{"compound": "MnRbF5", "space_group": "Pmc21, orthorhombic", "method": "DFT-r2SCAN", "net magnetization [μ_B/atom]": 0.43}
{"compound": "Fe2CoO4", "space_group": "Fd-3m, cubic", "system": "(001) in-plane biaxial strain of +0.5%", "method": "DFT-PBE", "net magnetization [μ_B/atom]": 0.71, "measured": "unstrained Fe2CoO4 (spinel, Fd-3m): saturation moment per atom = 0.529 μB"}
{"compound": "In2AlGaMg2O8", "space_group": "Pm", "method": "DFT (LDA)", "electron effective mass m* [m_0]": 0.25}
{"compound": "B1 TaC", "method": "PET-MAD-S 1.6 (machine-learned potential)", "atomic volume [Å^3/atom]": 11.1, "measured": "volume = 11.04 Å³/atom (diffraction)"}
{"compound": "AlGaAs2", "space_group": "Cm, monoclinic", "method": "MACE-MPA-0+D3(BJ) (machine-learned potential)", "atomic volume [Å^3/atom]": 22.8}
{"compound": "NiSc3BC3", "space_group": "Cm, monoclinic", "method": "SevenNet-0 (machine-learned potential)", "Voigt–Reuss–Hill shear modulus [GPa]": 55.98, "aggregate Young's modulus Y (VRH) [GPa]": 149.1}
{"compound": "WSnO5", "space_group": "I4mm, tetragonal", "system": "pressurized to 20 GPa", "method": "SevenNet-0 (machine-learned potential)", "atomic volume [Å^3/atom]": 14.8}
{"compound": "Mo2W2S7Se", "space_group": "P3m1, trigonal", "method": "GFN1-xTB (tight binding)", "remark": "doubtful: it relaxed to a cell whose proportions differ from the given one's by over 8%", "lowest q = 0 optical phonon frequency ν_opt (minus sign if imaginary) [cm-1]": 13.97}
{"compound": "TaBiSn2O6", "space_group": "R-3, rhombohedral", "method": "DFT-PBE", "elastic tensor component C13 [GPa]": 42.07, "elastic tensor component C33 [GPa]": 86.02, "elastic tensor component C44 [GPa]": 54.61, "Hill-averaged Poisson ratio": 0.290, "longitudinal sound velocity vl (polycrystalline) [km s⁻¹]": 3.918, "polycrystalline shear wave velocity [km s⁻¹]": 2.132}
{"compound": "Ga2TeS", "space_group": "R-3m, rhombohedral", "system": "(10-10) in-plane biaxial strain of +1%", "method": "DFT-r2SCAN", "atomic volume [Å^3/atom]": 21.7}
{"compound": "AlGaInAs3", "space_group": "Fdd2, orthorhombic", "method": "revTPSS", "remark": "doubtful: it includes the strain energy of another functional's geometry", "energy relative to the Cm ordering [meV per atom]": 3.741}
{"compound": "Cd3Zn2S3Se2", "space_group": "Cm", "system": "+1.12% shear strain between [001] and [010]", "method": "DFT (LDA)", "calculated bandgap energy [eV]": 0.84}
{"compound": "AlB5N3As3", "space_group": "Cm, monoclinic", "method": "DFT-PBEsol", "D(E) averaged from about 0.4 eV below to about 0.4 eV above EF [states/eV per atom]": 0.061}
{"compound": "HgMg3STe3", "space_group": "Pmm2, orthorhombic", "system": "ε = +1% along [100], all other strain components zero", "method": "PBE0+D3(BJ)-ATM", "calculated minimum direct band gap [eV]": 2.617}
{"compound": "NbN", "space_group": "Fm-3m", "system": "at 5 GPa", "method": "WC", "calculated bandgap energy [eV]": 0.00, "measured": "NbN (δ, cubic, Fm-3m) at ambient pressure: band gap = 0 eV (a metal, no gap)"}
{"compound": "MgCdTe2", "space_group": "I-42d", "method": "PBE0", "calculated bandgap energy [eV]": 3.04}
{"compound": "Pb2ZrHfO6", "space_group": "Pmm2", "system": "on the lattice of Pb2ZrTiO6", "method": "DFT-PBEsol", "calculated minimum direct band gap [eV]": 2.670}
{"compound": "GaAl3P3As", "space_group": "R3m", "method": "DFT (LDA)", "electron effective mass m* [m_0]": 0.33}
{"compound": "MoWS4", "space_group": "P-6m2, hexagonal", "method": "DFT-HSE06", "calculated bandgap energy [eV]": 1.33, "measured": "MoWS4 (alloy, P63/mmc): band gap = 1.4 eV (photoluminescence at ambient conditions)"}
{"compound": "CuSeS", "space_group": "Pca21", "method": "WC", "D(E) averaged from about 0.4 eV below to about 0.4 eV above EF [states/eV per atom]": 0.567}
{"compound": "SiGe9", "space_group": "R3m, rhombohedral", "method": "SevenNet-0 (machine-learned potential)", "Voigt–Reuss–Hill shear modulus [GPa]": 15.89, "aggregate Young's modulus Y (VRH) [GPa]": 43.05, "elastic tensor component C11 [GPa]": 71.32, "elastic tensor component C12 [GPa]": 38.95, "elastic tensor component C13 [GPa]": 38.44, "elastic tensor component C33 [GPa]": 68.96}
{"compound": "Ag5PS4Cl2", "space_group": "Amm2, orthorhombic", "system": "(010) in-plane biaxial strain of -0.8%", "method": "DFT-PBE", "remark": "without LO-TO splitting", "highest optical phonon frequency at Γ [cm-1]": 486}
{"compound": "InAlSb2", "space_group": "I-42d", "system": "+3% biaxial strain in the (001) plane", "method": "DFT-PBEsol", "strain energy [meV per atom]": 11.46, "avg. in-plane stress (+ = tension) [GPa]": 1.867}
{"compound": "Sn2KCl5", "space_group": "I4/mcm, tetragonal", "system": "pressurized to 4 GPa", "method": "DFT-HSE06", "calculated minimum direct band gap [eV]": 3.793}
{"compound": "Sn2Ag3Pd3", "space_group": "Pmm2, orthorhombic", "system": "(100) in-plane biaxial strain of -1.6%", "method": "PET-MAD-S 1.6 (machine-learned potential)", "strain energy [meV per atom]": 4.537, "avg. in-plane stress (+ = tension) [GPa]": -2.674}
{"compound": "GaCd2CuS4", "space_group": "I-42m, tetragonal", "system": "(100) in-plane biaxial strain of -3.6%", "method": "DFT-r2SCAN", "calculated minimum direct band gap [eV]": 1.092}
{"compound": "PtFe2Mn", "space_group": "P3m1, trigonal", "method": "DFT-PBE", "intraband plasma frequency ωp (isotropic average) [eV]": 4.571, "Drude plasma frequency for light polarized in the basal plane [eV]": 5.019, "intraband plasma energy for polarisation parallel to the c axis [eV]": 3.508, "orientation-averaged ρλ product [10⁻¹⁶ Ω m²]": 6.877, "ab-plane ρ × λ [10⁻¹⁶ Ω m²]": 5.575, "ρ0λ along c [10⁻¹⁶ Ω m²]": 12.90}
{"compound": "Cd5S4Se", "space_group": "I-4m2, tetragonal", "method": "PET-OMAD-S (machine-learned potential)", "atomic volume [Å^3/atom]": 25.4}
{"compound": "PbCoNb", "space_group": "F-43m, cubic", "system": "(110) in-plane biaxial strain of +1.5%", "method": "DFT-PBE", "lowest q = 0 optical phonon frequency ν_opt (minus sign if imaginary) [cm-1]": 159.7}
{"compound": "PbGeCO", "space_group": "R3m, rhombohedral", "method": "DFT-PBEsol", "cell parameter a [Å]": 3.770, "c-axis lattice parameter [Å]": 15.39, "density ρ [g/cm3]": 8.093, "average distance from each atom to its closest neighbor [Å]": 2.119}
{"compound": "V4ZrN5", "space_group": "Immm, orthorhombic", "system": "ε = +2.4% along [100], all other strain components zero", "method": "DFT-r2SCAN", "remark": "doubtful", "strain energy [meV per atom]": 7.657}
{"compound": "SnAgAu2", "space_group": "C2/m, monoclinic", "system": "pressurized to 0.5 GPa", "method": "MACE-MPA-0 (machine-learned potential)", "atomic volume [Å^3/atom]": 19.8}